CsTaTeO6 (P312) / MACE-MPA-0 (machine-learned potential) / elastic constant C44 8.76 GPa / ν_VRH 0.298 / polycrystalline longitudinal elastic wave velocity v_l 3.635 km/s / polycrystalline transverse sound velocity 1.949 km/s / Θ_D (elastic) 241.5 K
zinc indium selenide (P-42m) / evGW0@PBEsol / calculated E_g^dir 1.792 eV; vs experiment: ZnIn2Se4 (alloy, I-42m): smallest direct gap 1.82 eV
potassium diiodoaurate(I) (P6_3/mmc) / DFT (PBEsol) / bulk modulus K 7 GPa
YCuTeS (Cm) / HSE12 / hole effective mass m_h* harmonically averaged over directions 0.339 mₑ / mixing energy relative to YCuS2 and YCuTe2 in the P3m1 structure 36.26 meV atom⁻¹
Ga2BP3 (P3m1), uniaxial strain ∥ [0001]: +2.4% / DFT (PBEsol) / calculated energy band gap 0.63 eV
Ba2LaBiO6 (R-3) / HSE06 hybrid DFT / formation enthalpy -2.40 eV per atom
BaHfBi2O8 (C2/m) / r2SCAN+D3(BJ)-ATM / lowest optical-branch frequency at the BZ center (negative for an imaginary mode) 55.50 cm⁻¹
Cu2Ga2Se3S (C2), at p = 4 GPa / MGGAC / calculated E_g^dir 1.552 eV; vs experiment: CuGaS0.5Se1.5 (alloy, I-42d) at ambient pressure: optical gap 1.67 eV (absorption)
Ca2Zn4S2TeSe3 (C2) / HSE06 hybrid DFT / calculated energy band gap 2.27 eV
ScRhZn4 (F-43m) / DFT-LDA (remark: doubtful) / average electronic part of the relative permittivity 30.50 / directionally averaged long-wavelength refractive index 5.523
PdFeOTe (P4/nmm), -1.5% uniaxial strain along [110], other dimensions held / DFT (PBEsol) / magnetization M 0.76 μB per atom
BaSrAuBi (F-43m) / PET-MAD-S 1.6 (machine-learned potential) / polycrystalline longitudinal elastic wave velocity v_l 2.540 km/s / polycrystalline transverse sound velocity 1.296 km/s / Θ_D (elastic) 133.1 K
Ti3NbSi8 (Cm) / r2SCAN-L (remark: doubtful: it includes the strain energy of another functional's geometry) / formation enthalpy -0.42 eV per atom
Nb6WAl (Cmmm) / HSE06 hybrid DFT / calculated energy band gap 0.00 eV
ZrTi2O (Cmmm) / BLYP / atomic volume 15.5 Å³/atom
CaB2SiO6 (R-3), +2% biaxial (11-20) strain at constant perpendicular cell length / DFT (PBEsol) (remark: without LO-TO splitting) / top zone-centre optical mode 1226 cm⁻¹
Ag4Au2TaNbS8 (P-4m2), biaxially strained by -2% in the (001) plane / HSE06 hybrid DFT / atomic volume 27.1 Å³/atom
15R-zinc monosulfide (R3m), uniaxial strain ∥ [1-100]: -1.5% / r2SCAN meta-GGA / lattice parameter a 3.770 Å / c 46.92 Å / density ρ 4.157 g/cm3 / average distance from each atom to its closest neighbor 2.324 Å / shortest S–neighbor distance in the first coordination shell 2.323 Å / first-shell S bond distance (max.) 2.336 Å; vs experiment: unstrained ZnS (15R, R3m): a = 3.822, c = 46.79 Å (hexagonal axes); unstrained ZnS (phase not stated): density 4.09 g/cm³ (Irtran 2)
CuAl (Pm-3m), +2.4% biaxial (001) strain at constant perpendicular cell length / DFT-LDA (remark: without LO-TO splitting) / top zone-centre optical mode 231 cm⁻¹
Ca2MgO3 (Immm), at p = 1.5 GPa / mBEEF / atomic volume 12.5 Å³/atom
Ti3WPd2 (Cmmm), at p = 3 GPa / r2SCAN meta-GGA / lowest optical-branch frequency at the BZ center (negative for an imaginary mode) 101.1 cm⁻¹
TiWV2Ge2 (P4mm) / DFT (PBEsol) (remark: without LO-TO splitting) / top zone-centre optical mode 330 cm⁻¹
MgHgZn2Te4 (P3m1), biaxially strained by -1% in the (0001) plane / r2SCAN meta-GGA / lowest optical-branch frequency at the BZ center (negative for an imaginary mode) 23.22 cm⁻¹
Be3Cd2Zn2S7 (R3m) / r2SCAN meta-GGA / lowest optical-branch frequency at the BZ center (negative for an imaginary mode) 32.51 cm⁻¹ / lattice thermal conductivity at room temperature, averaged over x, y and z 8.102 W m-1 K-1 / κ_lat ⊥ c at room temperature 9.670 W m-1 K-1 / c-axis κ_lat at room temperature 4.965 W m-1 K-1 / mean κ_lat of the monoisotopic crystal at room temperature 8.477 W m-1 K-1